DFT results

HSE06 predicts that trigonal ordered AgIn<sub>0.5</sub>Al<sub>0.5</sub>O<sub>2</sub> (P-3m1) has a calculated least direct gap of 3.01 eV.
r²SCANh gives SrErAl3SiO3N4 (P63mc) (remark: 4f levels left out) a calculated least direct gap of 3.65 eV and a calculated band gap with spin-orbit coupling of 3.65 eV.
r²SCAN+rVV10 predicts that cubic In<sub>4</sub>SnSe<sub>4</sub> (Pa-3) has a calculated least direct gap of 1.37 eV. In experiments on In4SnSe4 (Pa-3), the band gap is 1.6 eV (powder, diffuse reflectance UV-visible spectroscopy).
r2SCAN predicts that tetragonal ordered Mg<sub>0.5</sub>Zn<sub>0.5</sub>O (I-42d) has a calculated least direct gap of 2.57 eV. Experiment gives Mg0.5Zn0.5O (alloy, P63mc) a band gap of 4.5 eV (film).
HSE06 predicts that orthorhombic TlCuHfSe<sub>3</sub> (Cmcm) has a calculated least direct gap of 1.27 eV and a calculated band gap with spin-orbit coupling of 1.18 eV.
HSE06 predicts that tetragonal CsTaN<sub>2</sub> (I-42d) has a calculated least direct gap of 3.26 eV, a calculated band gap with spin-orbit coupling of 3.14 eV, a density of 6.66 g/cm³ and an energy above competing phases of -182 meV/atom. Experiment gives CsTaN2 (Fd-3m) a band gap of 2.2 eV (powder, diffuse reflectance).
r²SCAN0 gives Dy3GaO6 (Cmc21) (remark: 4f levels left out) a calculated least direct gap of 6.69 eV.
HSE06 predicts that orthorhombic Al<sub>2</sub>SiO<sub>4</sub>F<sub>2</sub> (Pnma) has a calculated least direct gap of 8.07 eV, a density of 3.55 g/cm³ and an energy above competing phases of -28 meV/atom. Experimentally, it has a density of 3.531 g/cm³ (topaz, 298 K, natural).
HSE06 predicts that Cd2ZnS3 (Imm2) has a calculated least direct gap of 2.35 eV, a density of 4.55 g/cm³ and an energy above competing phases of 12 meV/atom.
r²SCANh predicts that cubic HfOS (hafnium oxysulfide) (P2<sub>1</sub>3) has a calculated least direct gap of 4.72 eV, a calculated band gap with spin-orbit coupling of 3.86 eV, a density of 8.24 g/cm³ and an energy above competing phases of -4 meV/atom.
HSE06 gives olivine-type Mg<sub>2</sub>SnSe<sub>4</sub> a calculated least direct gap of 2.36 eV.
HSE06 gives trigonal KScMo<sub>2</sub>O<sub>8</sub> (potassium scandium molybdate) (P-3m1) a calculated least direct gap of 5.19 eV.
r²SCAN+U predicts that rhombohedral Nd<sub>2</sub>MgNiO<sub>6</sub> (R-3) (remark: 4f levels left out) has a calculated least direct gap of 2.03 eV.
HSE06 predicts that Cu3PSe3S (Cm) has a calculated least direct gap of 1.51 eV, a calculated band gap with spin-orbit coupling of 1.44 eV, a density of 5.10 g/cm³ and an energy above competing phases of 15 meV/atom.
r2SCAN gives hexagonal KZnP (P6<sub>3</sub>/mmc) a calculated least direct gap of 1.35 eV.
HSE06 predicts that LiLa2OsO6 (P21/c) has a calculated least direct gap of 2.40 eV.